DFT results

rVV10 predicts that a 2D slab of InSbSSe<sub>2</sub> (#156) (layer number N = 1) has an energy of cleavage of 0.39 J m⁻².

TM predicts that the (001) facet of BaAu<sub>2</sub>SiSe<sub>4</sub> (#23) (12.4 Å thick) has an electron affinity (EA) of 3.76 eV.

SG4 gives the (010) facet of Lu<sub>2</sub>S<sub>2</sub>Te (#71) (7.8 Å thick) (remark: doubtful: it includes the strain energy of another functional's geometry) a surface energy γ of 0.45 J m⁻².

SG4 gives the (001) facet of Nb<sub>3</sub>WMo<sub>2</sub> (#74) (20.3 Å thick) a vacuum work function of 4.52 eV.

r2SCAN gives a (100)-oriented film of HfWSi (ca. 10 Å thick, outermost hafnium exchanged for tantalum) a density of states N(E) averaged over approximately E<sub>F</sub> ± 0.2 eV of 0.635 states/eV per atom.

r2SCAN+SOC gives a V<sub>Sr</sub><sup>×</sup> center in SrPd<sub>2</sub>ZnGa (#119) (25-atom supercell, referenced to the pure elements) (remark: doubtful: it includes the strain energy of another functional's geometry) an E<sub>form</sub> of 3.55 eV.

PBEsol predicts that cubic KCdF<sub>3</sub> has an average volume per atom of 17.0 Å3/atom. Measurements on KCdF3 (Pnma) find a volume of 16.13 Å³/atom (diffraction).

HSE12 gives the (010) facet of BeZnTe<sub>2</sub> (#33) (8.2 Å thick) a calculated smallest direct gap of 3.571 eV.